Calculated properties

compound	space group	case	theory	remark	highest Γ-point phonon frequency [cm⁻¹]	experiment
cubic MnCo₇	Fm3̄m	-	MEAM (force field)	without LO-TO splitting	263	-
tetragonal ScFeNiGe₂	I4̄m2	-	SevenNet-0 (machine-learned potential)	without LO-TO splitting	276	-
orthorhombic Sc₂Se₂Te	Immm	-	PBEsol	without LO-TO splitting	253	-
BaTiH4	R-3m	-	HISS	without LO-TO splitting	1602	-
rhombohedral MoNi₄	R3̄m	-	EAM (force field)	without LO-TO splitting	289	-
trigonal PtCu₅Ti₄	P3m1	-	MACE-MPA-0 (machine-learned potential)	without LO-TO splitting	229	-
orthorhombic Sc₃CP	Cmcm	-	PBEsol	without LO-TO splitting	521	-
rhombohedral S	-	-	PET-OMAD-S+D3(BJ) (machine-learned potential)	without LO-TO splitting	447	highest zone-centre phonon 471 cm⁻¹ (183 K, Raman)
orthorhombic CrTiCl₅	Immm	-	PBEsol	without LO-TO splitting	392	-
BaCoZnAl	R3m	-	SevenNet-0 (machine-learned potential)	without LO-TO splitting	301	-
rhombohedral Y₄Zn₂Al	R3̄m	-	PBEsol	without LO-TO splitting	245	-
hexagonal UAu₂	P6/mmm	-	LDA	not the ground state; without LO-TO splitting	151	-
cubic Cs₃SO₄Br	P4̄3m	-	SevenNet-l3i5 (machine-learned potential)	without LO-TO splitting	984	-
V15Mn	Cmmm	-	PET-OMat-S (machine-learned potential)	without LO-TO splitting	275	-
ZrSiTe	-	sheet, +3% uniaxial strain along a shortest lattice vector, other dimensions held	CHGNet 0.3.0 (machine-learned potential)	without LO-TO splitting	290	-
Au4AgGa	Cmmm	-	PBEsol	without LO-TO splitting	176	-
trigonal BeHg₂Se₂Te	P3m1	-	MACE-MPA-0 (machine-learned potential)	without LO-TO splitting	494	-
rhombohedral ScGaF₆	R3̄	-	SevenNet-l3i5 (machine-learned potential)	without LO-TO splitting	624	-
tetragonal Ga₃PAs₂	I4̄m2	-	r2SCAN	without LO-TO splitting	355	-
C2H12Ga2N2	P21/c	at 2 GPa	r2SCAN+D3(BJ)	without LO-TO splitting	3427	-
hexagonal Lu₃O₈	P6̄2m	on the lattice of U3O8	PBEsol	without LO-TO splitting	486	-
orthorhombic Y₆Rh₂Al₅SnGe₄	Amm2	-	SevenNet-l3i5 (machine-learned potential)	without LO-TO splitting	324	-
orthorhombic NaCu₃ZrSe₂S₂	Cmm2	-	PET-MAD-S 1.6+D3(BJ) (machine-learned potential)	without LO-TO splitting	451	-
tetragonal K₂ZrBr₅Cl	I4mm	-	PET-OMAD-S (machine-learned potential)	without LO-TO splitting	304	-
monoclinic Ca₂SiTe₄	P2₁/m	-	MACE-MPA-0+D3(BJ) (machine-learned potential)	without LO-TO splitting	355	-
tetragonal Co₃Al₂	P4/mmm	-	MACE-MPA-0 (machine-learned potential)	without LO-TO splitting	367	-
Zn2CdPb4STe6	Cm	-	PET-MAD-S 1.6 (machine-learned potential)	without LO-TO splitting	239	-
tetragonal Hf₃ZrO₈	I4̄2m	+1% biaxial strain in the (001) plane	r2SCAN	without LO-TO splitting	700	-
triclinic C₁₆H₁₂N₂O₈PtS₄	P1̄	at 2 GPa	rVV10	without LO-TO splitting	3172	-
triclinic C₃₄H₂₀F₄O₂	P1̄	at 4.5 GPa	r2SCAN+D3(BJ)	without LO-TO splitting	3272	-
In2Sc3Ga2P7	I4mm	-	MACE-MPA-0 (machine-learned potential)	without LO-TO splitting	282	-
orthorhombic MnFe₆Ga₆	Immm	-	PET-OMat-S (machine-learned potential)	without LO-TO splitting	303	-